{"compound": "BaTeF₆", "space_group": "No. 43", "method": "r2SCAN", "mean phonon frequency (Ba) [cm-1]": 99, "mean phonon frequency (Te) [cm-1]": 189, "mean phonon frequency (F) [cm-1]": 271}
{"compound": "Sr2BiIrO6", "space_group": "R-3", "method": "r2SCAN", "remark": "has imaginary modes; without LO-TO splitting", "highest zone-center phonon frequency [cm-1]": 661}
{"compound": "Bi₄V₂O₁₁", "space_group": "No. 2", "method": "r2SCAN", "vibrational free energy (50 K) [meV/atom]": 58, "vibrational free energy (100 K) [meV/atom]": 54, "vibrational free energy (200 K) [meV/atom]": 40, "vibrational free energy (298 K) [meV/atom]": 17, "vibrational free energy (600 K) [meV/atom]": -91, "vibrational free energy (1000 K) [meV/atom]": -291}
{"compound": "BaCaGeO4", "space_group": "P21/m", "method": "r2SCAN", "remark": "has imaginary modes", "electronic permittivity": 3.17, "refractive index": 1.78, "birefringence": 0.058, "reflectance below the gap": 0.079, "electronic polarisability [Å³ per formula unit]": 11.3, "highest polar longitudinal frequency [cm-1]": 832}
{"compound": "Rh₃InSnSe₂", "space_group": "No. 166", "method": "r²SCAN with spin–orbit coupling", "remark": "The undoped crystal's own electrons and holes change the coefficient by 10 μV/K or more up to 10²⁰ per cm³ at 300 K, up to 10²¹ at 600 K and up to 10²¹ at 900 K, and the second set's often at heavier doping and lower temperature too. Those values, of which some even have their sign reversed, hang on the overlap, and on giving electrons and holes the same relaxation time. r2SCAN can close a real gap. HSE06 gives these bands no gap", "undoped Seebeck coefficient (a, 300 K) [μV/K]": -19, "undoped Seebeck coefficient (a, 600 K) [μV/K]": -21, "undoped Seebeck coefficient (a, 900 K) [μV/K]": -15, "undoped Seebeck coefficient (c, 300 K) [μV/K]": -14, "undoped Seebeck coefficient (c, 600 K) [μV/K]": -7, "undoped Seebeck coefficient (c, 900 K) [μV/K]": 5}
{"compound": "AlVMoO₇", "space_group": "No. 62", "experiment": "volume = 13.99 Å³/atom (293 K, diffraction)", "method": "r2SCAN", "volume [Å³/atom]": 14.0}
{"compound": "CoVO₄", "space_group": "No. 63", "method": "r²SCAN+U", "rms displacement along one axis at 298 K (Co) [Å]": 0.055, "rms displacement along one axis at 298 K (V) [Å]": 0.058, "rms displacement along one axis at 298 K (O) [Å]": 0.074}
{"compound": "Ba2Mn2O5", "space_group": "Pbam", "method": "r²SCAN+U", "rms displacement at 298 K (Ba, a) [Å]": 0.074, "rms displacement at 298 K (Ba, b) [Å]": 0.072, "rms displacement at 298 K (Ba, c) [Å]": 0.068, "rms displacement at 298 K (Mn, a) [Å]": 0.061, "rms displacement at 298 K (Mn, b) [Å]": 0.061, "rms displacement at 298 K (Mn, c) [Å]": 0.058}